Simulation summary

MgCa₄O₅ (space group I4/m) was studied in N12, where its volume equals 12.6 Å³ per atom.

HgSnSTe (space group C2/m) was studied in SG4, where its volume equals 25.0 Å³ per atom.

SrO4Br2 (space group Ccce) was studied in vdW-DF-cx (remark: doubtful: it relaxed to a cell whose proportions differ from the given one's by over 8%), where its volume equals 16.8 Å³ per atom.

Within HISS, face-centered cubic gold (uniaxial strain ∥ [001]: +3%) is found to have a volume of 17.6 Å³ per atom. Experimentally, unstrained Au (Fm-3m) has a volume of 16.96 Å³/atom (diffraction).

Within DFT-r2SCAN, Cs₃RbN₆I₂ (space group P4) is found to have a volume of 29.6 Å³ per atom.

Within DFT-PBEsol, Pb₅SnTe₆ (space group C2/m) (ε_biax = +2.25% in the (100) plane) is found to have a volume of 33.7 Å³ per atom.

L1₂-ordered Pt₃Ag (uniaxial strain ∥ [110]: +2%) was studied in DFT-HSE06, where its volume equals 15.6 Å³ per atom. As measured, unstrained Pt3Ag (Pm-3m) has a volume of 14.83 Å³/atom (diffraction).

Ga₂Al₃As₂Sb₃ (space group R3m) (at 1.5 gigapascals) was studied in optB88-vdW, where its volume equals 26.9 Å³ per atom.

Ca₂Pd₂CoNiP₄ (space group C222) was studied in BEEF-vdW, where its volume equals 15.8 Å³ per atom.

MgPb₄S₅ (space group R3m) was studied in DFT-PBEsol, where its volume equals 30.8 Å³ per atom.

La₆Tl₃In (space group Pmm2) was studied in PET-OMAD-S (machine-learned potential), where its volume equals 30.8 Å³ per atom.

Within PET-OMat-S (machine-learned potential), C15 NbCr₂ (space group Fd3̄m) (uniaxial strain ∥ [001]: +1.6%) is found to have a volume of 14.1 Å³ per atom. Experiment gives unstrained NbCr2 (Fd-3m) a volume of 14.13 Å³/atom (diffraction).

Sr₄Sc₄In₃Ga (space group I4mm) was studied in optPBE-vdW, where its volume equals 31.5 Å³ per atom.

BiNbO₄ (bismuth orthoniobate) (space group Cmc2₁) was studied in DFT-PBEsol, where its volume equals 13.7 Å³ per atom. In experiments on BiNbO4 (P-1), the volume is 13.55 Å³/atom (diffraction).

Within BEEF-vdW, Ba₂CdC₃N₆ (space group C2/m) is found to have a volume of 18.2 Å³ per atom.

HfSnGe₂O₈ (space group Cm) was studied in DFT-HSE06, where its volume equals 12.0 Å³ per atom.